With revTPSS, we obtain for Sc2MnAgC (P4/mmm) an average volume per atom of 15.9 Å³/atom. With DFT (r2SCAN), we obtain for Al2B2NAs3 (Amm2) an average volume per atom of 15.4 Å³/atom. Calculations on HgBrI (Cmc2_1) with HSE06+D3 yield an average volume per atom of 39.7 Å³/atom. With DFT-PBEsol, we obtain for AgCuHgSnTe4 (I-4) (+1.5% [100] uniaxial strain) an average volume per atom of 31.2 Å³/atom. With PET-MAD-S 1.6 (machine-learned potential), we obtain for wurtzite InAs (P63mc) (+2% uniaxial strain along [0001]) an average volume per atom of 28.8 Å³/atom. Measurements on unstrained InAs (F-43m) find a volume of 27.79 Å³/atom (diffraction). Calculations on In5P2As3 (I-4m2) (+1.6% biaxial strain in the (110) plane) with PET-OMat-S (machine-learned potential) yield an average volume per atom of 28.8 Å³/atom. With PET-OMat-S (machine-learned potential), we obtain for indium orthotantalate (Cmcm) an average volume per atom of 15.5 Å³/atom. In the lab, InTaO4 (P2/c) shows a volume of 11.98 Å³/atom (diffraction). With MACE-MPA-0 (machine-learned potential), we obtain for Ni8As2P (C2/m) (+0.8% isotropic strain within the (001) plane) an average volume per atom of 11.8 Å³/atom. Calculations on wurtzite zinc monoselenide (P6_3mc) with PET-MAD-S 1.6+D3(BJ) (machine-learned potential) yield an average volume per atom of 22.4 Å³/atom. Experimentally, it has a volume of 22.39 Å³/atom (diffraction). With hybrid DFT (HSE06), we obtain for Fe5Co4Si3 (Imm2) an average volume per atom of 11.4 Å³/atom. Calculations on NbMoS4 (R3m) (3 GPa) with r2SCAN+D3(BJ) yield an average volume per atom of 17.5 Å³/atom. With DFT (r2SCAN), we obtain for Mg2AgAlTe4 (I-42m) an average volume per atom of 32.2 Å³/atom. With DFT (r2SCAN), we obtain for Rh2Pd3 (R-3m) (8 GPa) an average volume per atom of 14.0 Å³/atom. Calculations on HfZr5GaSb2 (Amm2) (-2% biaxial strain in the (001) plane) with DFT (r2SCAN) yield an average volume per atom of 21.3 Å³/atom. Calculations on Fe3Co (P2/m) with DFT-PBEsol yield an average volume per atom of 11.1 Å³/atom. Calculations on MgCdS2 (P4/mmm) (6 GPa) with SCAN yield an average volume per atom of 17.9 Å³/atom. Calculations on Bi2Ge2S7 (C2/m) with DFT-PBEsol yield an average volume per atom of 25.6 Å³/atom. With DFT-PBEsol, we obtain for Ti3VSiC2 (Cmcm) an average volume per atom of 11.9 Å³/atom. With MS1, we obtain for NbRh2Al (Fm-3m) an average volume per atom of 14.8 Å³/atom. With PET-MAD-S 1.6 (machine-learned potential), we obtain for Cu2SiS3 (Cm) an average volume per atom of 17.6 Å³/atom. Calculations on KNiRhCl6 (P312) with PET-OMat-S (machine-learned potential) yield an average volume per atom of 26.3 Å³/atom. Calculations on COTe (R3m) with PET-OMat-S+D3(BJ) (machine-learned potential) yield an average volume per atom of 26.3 Å³/atom. Calculations on Pt2Au (Fd-3m) with PET-OMAD-S (machine-learned potential) yield an average volume per atom of 16.6 Å³/atom. With hybrid DFT (HSE06), we obtain for WRu4NiAl2 (R-3m) (-2.4% isotropic strain within the (10-10) plane) an average volume per atom of 12.9 Å³/atom.